Compound	Space group	Functional	Unit cell dimension a [angstrom]	observed
Heusler Co2VGa	-	MS2	5.712	a = 5.782 Å (diffraction)
antifluorite diberyllium boride	Fm-3m	r²SCANh	4.566	a = 4.67 Å (cubic)